Calculated properties

orthorhombic Mn2SO4 (Pnma)
functional: PBE+U
cell parameter a: 6.747 Å
unit-cell edge length b: 6.995 Å
cell length c: 8.586 Å

Ga2B3N4As (R3m), +1.2% biaxial strain in the (0001) plane
functional: PBE+D3(BJ)
cell parameter a: 2.752 Å
cell length c: 44.30 Å
ρ: 5.193 g/cm^3
⟨dNN⟩: 1.717 Å
minimum first-shell coordination distance d_min of Ga: 1.840 Å
longest Ga bond length in the first coordination shell: 2.009 Å

hexagonal Mg7Li (P-6m2)
functional: DFT (PBEsol)
cell parameter a: 6.333 Å
cell length c: 5.053 Å
ρ: 1.675 g/cm^3
⟨dNN⟩: 3.113 Å
minimum first-shell coordination distance d_min of Li: 3.105 Å
longest Li bond length in the first coordination shell: 3.167 Å

rhombohedral ordered Mg0.5Zn0.5Te (R3m)
functional: DFT (PBEsol)
cell parameter a: 4.407 Å
cell length c: 21.84 Å
ρ: 4.676 g/cm^3
⟨dNN⟩: 2.671 Å

rhombohedral Ta4C3 (R3m)
functional: DFT (PBE)
cell parameter a: 3.131 Å
cell length c: 30.77 Å
ρ: 14.49 g/cm^3
⟨dNN⟩: 2.202 Å

rhombohedral Ca3GdRh20Sb6 (R3m)
functional: PBE+U
cell parameter a: 5.313 Å
cell length c: 64.94 Å

PdPtSe2S2, 2D form
functional: DFT (PBEsol)
cell parameter a: 5.514 Å
unit-cell edge length b: 5.618 Å
⟨dNN⟩: 2.280 Å
thickness d from the bottommost to the topmost atom: 1.653 Å
minimum first-shell coordination distance d_min of Se: 2.388 Å
longest Se bond length in the first coordination shell: 2.414 Å

monoclinic ordered SnS1.5Te0.5 (C2), at a pressure of 1 GPa
functional: DFT (r2SCAN)
cell parameter a: 11.79 Å
unit-cell edge length b: 5.735 Å
cell length c: 5.916 Å
ρ: 4.271 g/cm^3
⟨dNN⟩: 2.468 Å
minimum first-shell coordination distance d_min of S: 2.415 Å

rhombohedral TaNb5N6 (R32), at a pressure of 3 GPa
functional: DFT (PBE)
cell parameter a: 5.107 Å
cell length c: 17.26 Å
ρ: 9.320 g/cm^3
⟨dNN⟩: 2.223 Å

trigonal HfSSe (P3m1), uniaxial strain ∥ [11-20]: +1%
functional: PBE+D3(BJ)
cell parameter a: 3.664 Å
cell length c: 5.903 Å
ρ: 6.965 g/cm^3
⟨dNN⟩: 2.581 Å
minimum first-shell coordination distance d_min of Hf: 2.538 Å
longest Hf bond length in the first coordination shell: 2.677 Å

CoRuNi2Ge4 (Pm), +1.2% uniaxial strain along [010]
functional: DFT (PBEsol)
cell parameter a: 5.525 Å
unit-cell edge length b: 3.212 Å
cell length c: 6.057 Å
ρ: 8.773 g/cm^3
⟨dNN⟩: 2.357 Å
minimum first-shell coordination distance d_min of Co: 2.362 Å

monoclinic LaY3Pt4Bi4 (Cm), +2.4% biaxial strain parallel to (001)
functional: DFT (PBEsol)
cell parameter a: 16.10 Å
unit-cell edge length b: 4.855 Å
cell length c: 8.049 Å
ρ: 10.84 g/cm^3
⟨dNN⟩: 2.874 Å
minimum first-shell coordination distance d_min of La: 2.948 Å

TaW3Si8 (I4/mmm)
functional: DFT (PBE)
cell parameter a: 4.583 Å
cell length c: 15.91 Å
ρ: 9.515 g/cm^3
⟨dNN⟩: 2.638 Å
minimum first-shell coordination distance d_min of Ta: 2.650 Å
longest Ta bond length in the first coordination shell: 2.663 Å

Sc6BiSb (P-6m2)
functional: DFT (PBE)
cell parameter a: 6.454 Å
cell length c: 5.118 Å
ρ: 5.402 g/cm^3
⟨dNN⟩: 3.163 Å

orthorhombic ordered LiCl0.8Br0.2 (Immm)
functional: DFT (PBEsol)
cell parameter a: 3.628 Å
unit-cell edge length b: 5.144 Å
cell length c: 18.16 Å
ρ: 2.512 g/cm^3
⟨dNN⟩: 2.522 Å
minimum first-shell coordination distance d_min of Br: 2.572 Å

In2SeS (R3m)
functional: PBE+D3(BJ)
cell parameter a: 3.960 Å
cell length c: 49.01 Å
ρ: 5.101 g/cm^3
⟨dNN⟩: 2.598 Å

orthorhombic Nd3Ni4Ge2Si2 (Immm)
functional: DFT (PBE)
cell parameter a: 4.245 Å
unit-cell edge length b: 6.663 Å
cell length c: 13.82 Å

Lu (P63/mmc)
functional: DFT (PBEsol)
cell parameter a: 3.449 Å
cell length c: 5.358 Å
ρ: 10.53 g/cm^3
⟨dNN⟩: 3.338 Å
minimum first-shell coordination distance d_min of Lu: 3.338 Å
longest Lu bond length in the first coordination shell: 3.449 Å
expt.: a = 3.504, c = 5.55 Å (A3 (hP2), 293 K), density 9.849 g/cm³ (hcp, 298 K)

hexagonal MoCrTe4 (P-6m2)
functional: rev-vdW-DF2
cell parameter a: 3.586 Å
cell length c: 13.69 Å
ρ: 7.172 g/cm^3
⟨dNN⟩: 2.710 Å
minimum first-shell coordination distance d_min of Cr: 2.680 Å
longest Cr bond length in the first coordination shell: 2.680 Å

δ2-molybdenum mononitride, uniaxial strain ∥ [1-100]: +2%
functional: DFT (LDA)
cell parameter a: 2.859 Å
cell length c: 5.587 Å
ρ: 9.351 g/cm^3
⟨dNN⟩: 2.153 Å
minimum first-shell coordination distance d_min of N: 2.153 Å
longest N bond length in the first coordination shell: 2.158 Å
expt.: unstrained MoN (phase not stated): density 9180 kg/m³

monoclinic Bi7Br3 (C2/m)
functional: DFT (PBEsol)
cell parameter a: 17.98 Å
unit-cell edge length b: 4.983 Å
cell length c: 7.487 Å
ρ: 8.601 g/cm^3
⟨dNN⟩: 2.993 Å
cell angle beta (conventional cell): 101.6 deg

monoclinic PtCu (C2/m), R-3m ordered phase
functional: DFT (PBEsol)
cell parameter a: 4.672 Å
unit-cell edge length b: 2.697 Å
cell length c: 4.531 Å
ρ: 16.02 g/cm^3
⟨dNN⟩: 2.636 Å
expt.: PtCu (hongshiite, R-3m): density 15.63 g/cm³

trigonal B2NP (P3m1)
functional: rev-vdW-DF2
cell parameter a: 2.662 Å
cell length c: 14.11 Å
ρ: 2.554 g/cm^3
⟨dNN⟩: 1.717 Å

orthorhombic FeB (iron monoboride) (Pnma), -0.5% biaxial strain parallel to (001)
functional: DFT (PBEsol)
cell parameter a: 5.288 Å
unit-cell edge length b: 2.926 Å
cell length c: 3.974 Å
ρ: 7.199 g/cm^3
⟨dNN⟩: 1.949 Å
minimum first-shell coordination distance d_min of B: 1.789 Å
expt.: FeB (Pnma): a = 5.505 Å (powder XRD, on the paper's own axes); unstrained FeB (Pnma): density 6.75 g/cm³